DFT-HSE06 run on Li3Bi (P63/mmc) finished: calculated band-gap energy = 0.8 eV [lab value: Li3Bi (Fm-3m): band gap 0.7 eV (thermal gap)]
PBE0@PBE run on Zn5S4Se (Imm2), (100) surface, 5.7 Å film finished: calculated band-gap energy = 4.1 eV
HSE06@PBE run on Sb2Se2Te (R3m), sheet, 3 layers finished: calculated band-gap energy = 0.3 eV
HSE06@PBE run on BP (P-6m2), nanosheet, 3 layers thick finished: calculated band-gap energy = 1.2 eV [lab value: bulk BP (F-43m): band gap 2.2 eV (powder, optical spectroscopy)]
DFT-HSE06 run on Mg3As2 (C2/m) finished: calculated band-gap energy = 1.5 eV [lab value: Mg3As2 (cubic, Ia-3): band gap 2.6 eV]
r2SCAN+D3(BJ) run on MoSTe (P63mc), nanosheet, 2 layers thick finished: calculated band-gap energy = 0.0 eV
r2SCAN+SOC run on HfTaNbC3 (Imm2), (100) surface, 9.5 Å slab finished: calculated band-gap energy = 0.0 eV
LDA (VWN) run on ordered Zr0.5Ti0.5N (P4/mmm), (110) surface, 4.4 Å slab finished: calculated band-gap energy = 0.0 eV
DFT-PBE run on ScTiCN (R3m), (11-20) surface, 9.4 Å slab finished: calculated band-gap energy = 0.0 eV
DFT-HSE06 run on wurtzite CdTe (P63mc), (11-20) surface, 9.2 Å film finished: calculated band-gap energy = 2.5 eV [lab value: CdTe (P63mc): band gap 1.47 eV (film, UV-Vis absorption)]
DFT-PBEsol run on HfZrCO (R3m), (11-20) surface, 6.5 Å slab finished: calculated band-gap energy = 0.0 eV
DFT-PBEsol run on BiSbTe (P3m1), (11-20) surface, 8.8 Å slab finished: calculated band-gap energy = 0.0 eV
DFT-PBEsol run on D022 NbAl3 (I4/mmm), (100) surface, 5.7 Å film finished: calculated band-gap energy = 0.0 eV [lab value: bulk NbAl3 (tI8 (Al3Ti type), I4/mmm): band gap 0 eV (a metal, no gap)]
HSE06@PBE run on InSe (R3m) finished: calculated band-gap energy = 0.9 eV [lab value: band gap 1.35 eV (at an unstated temperature, from exciton peaks in transmission)]
HSE06@PBE run on InBr3 (C2/m), sheet, 1 layer finished: calculated band-gap energy = 4.0 eV
GW (G0W0 from PBEsol) run on RbO3Br (R3m) finished: calculated band-gap energy = 6.5 eV
DFT-r2SCAN run on Sr4Hf2ZrSnO12 (P2/m) finished: calculated band-gap energy = 4.8 eV
DFT-HSE06 run on Sb2SeTe2 (R3m), nanosheet, 3 layers thick (remark: doubtful) finished: calculated band-gap energy = 0.2 eV [lab value: bulk Sb2SeTe2 (R-3m): band gap 0.34 eV (296 K, optical transmission)]
PBE+D3(BJ) run on GaTaTe4 (P2/m), nanosheet, 3 layers thick finished: calculated band-gap energy = 0.0 eV
HSE06@PBE run on KTlCl2 (P-3m1), (10-10) surface, 7.5 Å slab finished: calculated band-gap energy = 4.6 eV
DFT-PBEsol run on TiGeO4 (Imm2), (100) surface, 7.4 Å slab finished: calculated band-gap energy = 3.7 eV
revPBE run on AlIn3PAs3 (Pm) finished: calculated band-gap energy = 0.4 eV
DFT-PBE run on VNbC2 (R-3m), (10-10) surface, 3.6 Å slab finished: calculated band-gap energy = 0.0 eV
DFT-PBEsol run on Fe2CoRh (Fm-3m) finished: calculated band-gap energy = 0.0 eV
PBE0@PBE run on hexagonal CdS, (10-10) surface, 10.9 Å slab finished: calculated band-gap energy = 3.0 eV [lab value: bulk CdS (wurtzite, P63mc): band gap 2.42 eV (at Γ)]
HSE06@PBE run on ordered Sn0.5Si0.5O2 (Cmmm), (010) surface, 9.7 Å slab finished: calculated band-gap energy = 3.0 eV
DFT-HSE06 run on SnGe2Se3 (P3m1), (11-20) surface, 4.0 Å film finished: calculated band-gap energy = 1.6 eV
RPBE run on GaSb-I finished: calculated band-gap energy = 0.0 eV [lab value: band gap 0.72 eV (zinc blende, 300 K, optical absorption)]
HSE06@PBE run on BaPb2As2O8 (P1) finished: calculated band-gap energy = 4.7 eV
DFT-PBEsol run on Al7GaP2As6 (Imm2) finished: calculated band-gap energy = 1.2 eV
DFT-PBEsol run on RuAl, film with its surfaces parallel to the (110) planes, approximately 12 Å thick, with Ti on the outermost Al sites finished: calculated band-gap energy = 0.0 eV
DFT (LDA) run on Pb2SnSe3 (I4/mmm), (100) surface, 4.3 Å slab finished: calculated band-gap energy = 1.2 eV [lab value: Pb2SnSe3 (alloy, Fm-3m): band gap 0.1 eV (film, doped, 2 K, infrared Landau-level magneto-spectroscopy)]